monoclinic In4NP2As in Pm by GFN1-xTB (tight binding) -> lowest ω_opt(Γ) (< 0 if imaginary) 27.41 cm⁻¹
rhombohedral Sc4Pd3 in R-3m by SevenNet-0 (machine-learned potential) -> elastic modulus C44 18.69 GPa, ν_VRH 0.421, polycrystalline longitudinal sound velocity 4.318 km s⁻¹, shear sound speed (polycrystalline) 1.596 km s⁻¹, Debye temperature (elastic) 198.3 K
Cd2PtO4 in Cmmm by r2SCAN -> Voigt–Reuss–Hill shear modulus 46.56 GPa, Hill-averaged Young's modulus 123.6 GPa, ν_VRH 0.328, polycrystalline longitudinal sound velocity 4.748 km s⁻¹, shear sound speed (polycrystalline) 2.404 km s⁻¹
SrTi2HfO6 in P4/mmm, at 2 GPa by r2SCAN -> density of electronic states g(E) within roughly 0.2 eV on either side of the Fermi level 0.462 states/eV per atom
monoclinic Au5Si in C2/m by r2SCAN (remark: doubtful) -> average nearest-neighbour interatomic distance 2.529 Å, b-axis lattice constant 4.176 Å
Hf2ZrCo3 in P4/mmm by MACE-MPA-0 (machine-learned potential) (remark: without LO-TO splitting) -> top zone-centre optical mode 175 cm⁻¹
Cs2VF2I4 in I4/mmm by PBEsol -> largest local spin magnetic moment μ_spin 0.960 μB
C14H16Cl2N2O6 in P-1, -2.4% biaxial strain in the (100) plane by r2SCAN+D3(BJ) (remark: doubtful) -> conduction-band effective mass 6.75 mₑ
cubic BaAlO3 in Pm-3m by MACE-MPA-0 (machine-learned potential) -> V/N 12.4 Å³ per atom
monoclinic Sr3MoO6 in P21/c, biaxially strained by +2% in the (100) plane by r2SCAN (remark: doubtful) -> hole effective mass mh* harmonically averaged over directions 4.154 mₑ
SnY4S7 in P-3m1, at 1 GPa by LDA -> theoretical E_gap 1.32 eV
trigonal Sc2CuGeO5 in P3m1 by rev-vdW-DF2 -> density of electronic states g(E) within roughly 0.2 eV on either side of the Fermi level 0.447 states/eV per atom, spin polarization around the Fermi energy -6.04 %, largest local spin magnetic moment μ_spin 0.221 μB
tetragonal HfPd2In in P4/mmm by PBEsol -> formation energy per atom -0.65 eV/atom
tetragonal Ni5FeCo4 in P4/mmm by PBEsol -> net spin moment 1.27 μB/atom
Ge2Si7C in Imm2, +3% shear strain between [010] and [100] by HSE06 -> theoretical Eg^dir 0.439 eV
Rb2KAg3Sb2 in R-3m by r2SCAN -> V/N 33.4 Å³ per atom
orthorhombic Gd3RuO7 in Cmcm, biaxially strained by -1.5% in the (010) plane by PBEsol -> net spin moment 2.18 μB/atom
orthorhombic Pt2GeSn in Fdd2 by PBEsol -> K0 153 GPa
monoclinic silicon(IV) fluoride in C2/c, biaxially strained by +1% in the (001) plane by rVV10 -> V/N 14.1 Å³ per atom [experiment: unstrained SiF4 (I-43m): volume 15.83 Å³/atom (diffraction)]
orthorhombic Co3PtCu2 in Amm2, same cell size and shape as Co3NiCu2 by PBEsol -> density of electronic states g(E) within roughly 0.2 eV on either side of the Fermi level 1.014 states/eV per atom, spin polarization around the Fermi energy -62.35 %, largest local spin magnetic moment μ_spin 1.664 μB
orthorhombic Os2Au5Si in Pbam, same cell size and shape as Fe2Au5Si by r2SCAN -> density of electronic states g(E) within roughly 0.4 eV on either side of the Fermi level 0.592 states/eV per atom
cubic Ti3Ru in Fm-3m by PBEsol -> formation energy per atom -0.29 eV/atom
rhombohedral Ge3Sc2Se3Te3 in R3m, under 4 GPa pressure by HSE06 -> theoretical E_gap 0.00 eV
tetragonal Mg4CuGa in I422, biaxially strained by +2.4% in the (110) plane by PBEsol (remark: doubtful) -> E_strained − E_unstrained 6.515 meV per atom
orthorhombic Sr2Ga2O5 in Immm by PBEsol -> formation energy per atom -2.20 eV/atom
cubic HfZrIr6B in F-43m, biaxially strained by -1.5% in the (001) plane by r2SCAN -> V/N 14.3 Å³ per atom
monoclinic caesium diuranate in C2/m, biaxially strained by +1.5% in the (001) plane by PET-OMat-S (machine-learned potential) -> E_strained − E_unstrained 4.870 meV per atom, average in-plane normal stress (+ tensile, − compressive) 2.453 GPa
cubic NbPt3 in Pm-3m by PBEsol+D3(BJ) -> formation energy per atom -0.54 eV/atom
monoclinic C14H10N2 in P21/c, under 2 GPa pressure by HSE06+D3(BJ) -> theoretical E_gap 3.26 eV
rhombohedral Sc4Ag2TlAl in R-3m by r2SCAN+rVV10 -> density of electronic states g(E) within roughly 0.2 eV on either side of the Fermi level 0.651 states/eV per atom
triclinic CsGeTaS5 in P-1, under 1 GPa pressure by r2SCAN (remark: doubtful) -> conduction-band effective mass 0.49 mₑ
orthorhombic Hf2Al in Cmcm by HSE06 -> Debye temperature (elastic) 300.0 K